First-principles data

## thallium tetrathiophosphate (Tl3PS4) in #62
HSE06+D3 results
atomic volume: 25.7 Å³ per atom
experiment: volume = 26.53 Å³/atom (diffraction)

## orthorhombic beryllium silicon nitride in #33
HSE06 results
orientation-averaged shear modulus G: 188 GPa
isotropic Young's modulus: 446 GPa
isotropic transverse contraction ratio: 0.190
elastic stiffness c11: 530 GPa
elastic stiffness c12: 129 GPa
elastic stiffness c13: 84.7 GPa

## L12 Zr3Al
revPBE+D3 results
Zr spin moment: 0.00 Bohr magnetons

## Magnéli phase tetratitanium heptoxide
PBE results
magnetic moment per atom: 0.08 μB/atom

## weissbergite (thallium antimony sulfide) in #2, r2SCAN+rVV10 optimized structure
DD-RSH-CAM with spin-orbit coupling results
computed minimum direct band gap: 1.85 eV
experiment: smallest direct gap = 1.69 eV (300 K, reflectivity)

## intermetallic ScAg2 in #139, geometry optimized with r2SCAN
RPA results
formation energy per atom: -0.29 eV/atom

## CoS2 in Pa-3
PBEsol results
elastic stiffness c33: 276 GPa
elastic stiffness c44: 83.6 GPa
elastic stiffness c66: 83.6 GPa

## chalcopyrite ZnSnP2 in I-42d
rVV10 results
orientation-averaged shear modulus G: 37.7 GPa
isotropic Young's modulus: 94.7 GPa
isotropic transverse contraction ratio: 0.255
elastic stiffness c11: 97.5 GPa
elastic stiffness c12: 48.0 GPa
elastic stiffness c13: 47.5 GPa

## zirconium tungstate (ZrW2O8) in #198
MS2 results
elastic stiffness c33: 152 GPa
elastic stiffness c44: 27.3 GPa
elastic stiffness c66: 27.3 GPa
experiment: C44 = 29.4 GPa (0 K, resonant ultrasound)

## naquite (iron monosilicide)
r²SCAN+D4 results
formation energy per atom: -0.32 eV/atom
experiment: formation enthalpy = -18.8 kcal/mol (293 K, aluminium solution calorimetry)

## corundum-type vanadium sesquioxide in #167
r2SCAN results
formation energy per atom: -2.65 eV/atom
experiment: formation enthalpy = -290 kcal/mol (298 K)

## Ruddlesden-Popper Sr2TiO4 in I4/mmm
PBE0 results
computed bandgap energy: 4.31 eV
experiment: band gap = 3.25 eV (powder, photoelectrochemical photocurrent spectrum)

## ytterbium(II) chloride (YbCl2) in #61
LDA results
computed minimum direct band gap: 1.21 eV

## CsCl-type MgAg
BEEF-vdW results
atomic volume: 19.1 Å³ per atom
experiment: volume = 16.85 Å³/atom (diffraction)

## Ba3Sr2Ti5O15 in C2/m
PBE+D3 results
optical permittivity ε_opt: 6.51

## α-beryllium sulfate
revPBE results
cell parameter a: 4.681 Å
c-axis length: 7.029 Å
experiment: a = 4.49, c = 6.9 Å (diffraction)